DFT results

crystal	space group	case	method	remark	result	lab value
BaSc$_{6}$Sb$_{4}$	I4/mmm	-	PBE	-	net spin moment 0.00 μB/atom	-
Ti2Pd2In	P4/mbm	-	PBE	-	D$_{calc}$ 8.13 g cm⁻³; energy above the lowest-energy combination of other phases 7 meV/atom; E$_{coh}$ per atom 4.56 eV atom⁻¹; total density of states (TDOS) at E$_{F}$ 1.06 per eV per atom	-
tetragonal As2 Nd1 Ni2	I4/mmm	-	r2SCAN	-	degree of elongation of the equilibrium particle shape 1; equilibrium crystal shape (ECS) flatness 1.65; percentage area of the main crystallographic form in the equilibrium habit 90 %; mean specific surface energy of the Wulff polyhedron 0.75 J/m2; formation energy ΔE$_{f}$ for a 5 nm crystallite -0.753 eV atom⁻¹; equilibrium morphology sphericity 0.83	-
zinc-doped CuGaSe$_{2}$ with a dopant concentration of 10^20.7 cm⁻³, annealed at 400 °C after growth at 950 °C, an anion share of 0.9, a copper share of 1 and a hydrogen partial pressure of 10^0 bar	-	-	VASP (PBEsol)	-	acceptor level E$_{A}$ 0.0408 eV; log10 of the solubility limit in cm⁻³ 21.41; supersaturation of the dopant -0.193 eV	-
LaAlSi$_{3}$O$_{9}$	P$\bar{6}$c2	-	r2SCAN	-	computed electronic band gap 4.26 eV	-
CuBe2AlTe4	P-42m	-	r2SCAN+rVV10	-	D$_{calc}$ 5.20 g cm⁻³; energy above the lowest-energy combination of other phases 22 meV/atom; E$_{coh}$ per atom 3.62 eV atom⁻¹	-
ThRhC$_{2}$(111) surface	Amm2	-	r2SCAN	-	surface energy γ 1.28 J/m2	-
Na$_{5}$(N$_{3}$)Cl$_{4}$	C2/m	start: r²SCAN	G₀W₀@r2SCAN	-	lowest direct r2SCAN+G0W0 bandgap 7.83 eV; E$_{g}$,dir − E$_{g}$ (G0W0 on r2SCAN) 0.46 eV	-
L10 PdCd	-	-	r2SCAN	-	formation energy -0.46 eV atom⁻¹	-
CdSb$_{2}$O$_{6}$	P$\bar{3}$1m	-	HSE06	-	computed electronic band gap 3.56 eV	band gap = 3.48 eV (powder, diffuse reflectance)
KSbO3	R-3	-	rev-vdW-DF2	-	D$_{calc}$ 4.44 g cm⁻³; energy above the lowest-energy combination of other phases -84 meV/atom	-
cadmium-doped CuInSe$_{2}$ with a dopant concentration of 10^18.5 cm⁻³, grown at 550 °C with anion and copper shares of 1 and 1 respectively	-	-	VASP (PBEsol)	a lower limit	log10 of the solubility limit in cm⁻³ 21.50	-